Compound, Space group, System, experimental value, Theory, Remark, Calculated band gap [eV]
C, Fd-3m, -1% biaxial strain in the (111) plane, "unstrained C (diamond, Fd-3m): band gap = 5.5 eV", HSE06@PBE, -, 5.30
tungsten germanide WGe2, "I4/mmm, No. 139", (100)-plane biaxial strain: +0.5%, -, PBE, -, 0.00
Mg3SSe2, "Imm2, No. 44", -, -, HSE06@PBE, -, 3.54
Cs2CaH2Cl2, "P4/mmm, No. 123", -, -, HSE06, -, 4.93
ScTaO4, P-4m2, -, -, rev-vdW-DF2, -, 2.52
manganese mercury sulfide MnHg2S3, "I-4m2, No. 119", -, -, HSE06, "doubtful: the step to a band edge, which was taken from another method's bands, may not hold here", 1.34
K2S3, Cmc21, -1.5% biaxial strain in the (001) plane, -, WC, -, 1.13
ZrSi5N8, "I-4, No. 82", with the lattice vectors of GeSi5N8, -, vdW-DF-C09, -, 3.37
Zn2SO, "Cm, No. 8", "+4.5% shear, axes [001] and [100]", ZnO0.5S0.5 (alloy): band gap = 2.6 eV (film), PBE, -, 1.32
B2 ZrRu, Pm-3m, at 8 GPa, -, PBEsol, -, 0.00
palladium nickel silicide PdNiSi2, "Pmn2_1, No. 31", uniaxial strain ∥ [001]: +3%, -, PBE, -, 0.00
barium zirconium titanium oxide Ba3ZrTi2O9, "Cmm2, No. 35", -, -, r²SCAN, -, 2.60
lead titanium tantalum oxide Pb2TiTaO6, "Fm-3m, No. 225", at 4 GPa, -, LAK, -, 0.00
CaSeO4, I41/a, on the lattice of CaMoO4, -, PBEsol, -, 3.12
GeSe, -, "2D sheet, uniaxial strain of +3% parallel to the shortest primitive vector, no Poisson relaxation", -, PBEsol, -, 0.97
zinc-blende AlP, -, (001)-plane biaxial strain: +0.75%, unstrained AlP (F-43m): band gap = 2.45 eV (300 K), HSE06, -, 2.32